compound  space group  case  method  remark  maximum zone-center phonon frequency (no LO-TO splitting) [cm⁻¹]  expt.
ScInN2  R-3m  -1.2% biaxial strain in the (0001) plane  DFT (PBEsol)  without LO-TO splitting  596  -
In4GaP4As  Imm2, no. 44  -  GFN1-xTB (tight binding)  without LO-TO splitting  356  -
2H-tungsten disulfide  P63/mmc, no. 194  -  DFT-LDA  without LO-TO splitting  442  highest zone-centre phonon 438.3 cm⁻¹ (powder, 300 K, infrared reflectance)
HfZr2N3  I4/mmm, no. 139  -  SevenNet-0 (machine-learned potential)  without LO-TO splitting  444  -
ordered Sc0.6Al0.4N  I4/mmm, no. 139  -  r2SCAN meta-GGA  without LO-TO splitting  818  -
Li3Cd  Fm-3m, no. 225  -  DFT (PBEsol)  without LO-TO splitting  355  -
SiZrO4  Cmmm, no. 65  -  SevenNet-0 (machine-learned potential)  without LO-TO splitting  828  SiZrO4 (zircon, tetragonal, I41/amd): highest zone-centre phonon 1008 cm⁻¹ (Raman spectroscopy)
In2Al2P3Bi  Pm  -  DFT (PBEsol)  without LO-TO splitting  368  -
FeSi-type cobalt monogermanide  -  at 10 GPa  r2SCAN meta-GGA  without LO-TO splitting  324  -
AlBNAs  R3m  -0.75% biaxial strain in the (0001) plane  DFT (PBE)  without LO-TO splitting  843  -
ordered Ge1.5Si1.5N4  R3, no. 146  -  PET-OMAD-S (machine-learned potential)  without LO-TO splitting  894  -
boron nitride (BN)  P-6m2, no. 187  uniaxial [11-20] strain of -1.5%  DFT-LDA  without LO-TO splitting  1438  unstrained BN (hexagonal, P63/mmc): highest zone-centre phonon 1370 cm⁻¹ (Lorentz oscillator parameters from literature infrared data)
ordered In0.5Ga0.5P  P3m1, no. 156  -  DFT (PBE)  without LO-TO splitting  339  In0.5Ga0.5P (alloy, F-43m): highest zone-centre phonon 372 cm⁻¹ (infrared transmission)
Fe2PtNi  Cmmm, no. 65  -  PET-OMat-S (machine-learned potential)  without LO-TO splitting  270  -
InBP2  P-6m2, no. 187  -  DFT-LDA  without LO-TO splitting  539  -
Pt7Ag  Fm-3m, no. 225  -  GFN1-xTB (tight binding)  without LO-TO splitting  181  -
CaF2-type nickel disilicide  -  (001) in-plane biaxial strain of +2.4%, no out-of-plane cell relaxation  GFN1-xTB (tight binding)  without LO-TO splitting  164  -
WMoSSe3  Cm, no. 8  [010], [100] shear strain component = +1.8%  PBE+D3(BJ)  without LO-TO splitting  398  -
zinc-blende GaP  F-43m  -1% biaxial strain in the (001) plane  GFN1-xTB (tight binding)  without LO-TO splitting  307  unstrained GaP (F-43m): highest zone-centre phonon 366 cm⁻¹ (300 K, infrared reflectivity)
monoclinic strontium carbide  -  ε = -3% along [001], all other strain components zero  DFT (PBE)  without LO-TO splitting  1874  unstrained SrC2 (I4/mmm): highest zone-centre phonon 1847 cm⁻¹ (powder, Raman)
2H-silicon carbide  -  (0001) in-plane biaxial strain of +0.75%  DFT-LDA  without LO-TO splitting  845  unstrained SiC (3-layer polytype, F-43m): highest zone-centre phonon 795 cm⁻¹ (Raman)
yttrium platinum bismuthide (YPtBi)  F-43m, no. 216  (111) in-plane biaxial strain of -4.5%  revPBE  without LO-TO splitting  168  -
MgSnN2  P3m1  -  DFT (PBE)  without LO-TO splitting  639  -
V2ReRu  Fm-3m, no. 225  -  PET-OMat-S (machine-learned potential)  without LO-TO splitting  243  -
lonsdaleite silicon  -  (0001) in-plane biaxial strain of +3%  SCC-DFTB (tight binding)  without LO-TO splitting  497  unstrained Si (4-layer polytype, P63/mmc): highest zone-centre phonon 516 cm⁻¹ (powder, Raman at room temperature)
Nb3WPd4Si4  Pm, no. 6  -  MACE-MPA-0 (machine-learned potential)  without LO-TO splitting  339  -
Hf2ZrSnO8  Amm2, no. 38  -  DFT (PBE)  without LO-TO splitting  681  -
RhAl3  Pm-3m, no. 221  uniaxial [111] strain of +1%  DFT (PBEsol)  without LO-TO splitting  372  -
zirconium disulfide (ZrS2)  -  free-standing 2D crystal, ε_biax = -2% in plane  GFN1-xTB (tight binding)  without LO-TO splitting  301  -
titanium monosilicide (TiSi)  Cmmm, no. 65  (010) in-plane biaxial strain of -1.6%  DFT (PBEsol)  without LO-TO splitting  381  -
ordered Mg0.5Zn0.5O  R3m, no. 160  -  rigid-ion Morse (force field)  without LO-TO splitting  647  -
wurtzite magnesium oxide  -  -  DFT (PBEsol)  doubtful; without LO-TO splitting  526  MgO (rocksalt, Fm-3m): highest zone-centre phonon 396.5 cm⁻¹ (single crystal, 295 K, infrared reflectance)